Cu2HgSnSe3Te (Cm), -1.5% biaxial strain in the (010) plane by DFT (LDA) → volume 25 Å³ per atom
L12 Pd3Sn, +3.6% biaxial strain in (001), no Poisson relaxation by DFT-r2SCAN → mean distance to the nearest neighbour 2.880 Å, shortest distance from Pd to its first shell of neighbours 2.880 Å, longest distance from Pd to its first shell of neighbours 2.931 Å
Co3Ni2Pt (No. 156) by DFT-HSE06 (remark: doubtful: the cell isn't fully relaxed) → volume 13 Å³ per atom
Ag3Pd2 (No. 166) by EAM (force field) → bulk modulus 128 GPa
MgTlInZnF6 (F-43m) by MS2 → energy of mixing from MgTl2ZnF6 and MgIn2ZnF6 in the Fm-3m structure -0.126 meV/atom
MgZnO2 (P63mc), at 1.5 GPa by rSCAN → theoretical smallest direct gap 2.281 eV; vs experiment: MgZnO2 (alloy, P63mc): band gap 4.5 eV (film)
A15 V3Ir (Pm-3n), -3% uniaxial strain along [001] by DFT-PBEsol → theoretical band gap 0.0 eV; vs experiment: unstrained V3Ir (A15, Pm-3n): band gap 0 eV (a metal, no gap)
Be3CdTe4 (No. 8) by DFT (LDA) → volume 24 Å³ per atom
TiCu2In (Fm-3m), on the lattice of ScCu2In by DFT (LDA) → theoretical band gap 0.0 eV
Ni2PdSc9 (No. 71) by BEEF-vdW → formation energy -0.3 eV per atom
InMgPt2 (No. 139), (001) in-plane biaxial strain of -3% by DFT-PBEsol → density of states within about 0.2 eV of the Fermi level 0.217 states/eV per atom, mean Fermi velocity 11.33 10⁵ m/s, energy relative to the unstrained cell 22.80 meV/atom, mean in-plane stress, positive in tension -7.962 GPa
MnS2 (R-3m) by r2SCAN+rVV10 → lowest optical phonon at the zone centre (negative if imaginary) 262.2 cm⁻¹
3R-AgInO2, -1.2% [1-100] uniaxial strain by rMS-RPBEl → theoretical smallest direct gap 1.124 eV; vs experiment: unstrained AgInO2 (3-layer polytype, R-3m): smallest direct gap 3.0 eV (powder, diffuse reflectance)
Al2Co3Nb (No. 123) by DFT-PBEsol → volume 12 Å³ per atom
BaF5La (No. 15) by WC (remark: doubtful: it includes the strain energy of another functional's geometry) → formation energy -4.0 eV per atom
YInO3 (Cm) by SevenNet-0+D3(BJ) (machine-learned potential) → formation energy -2.6 eV per atom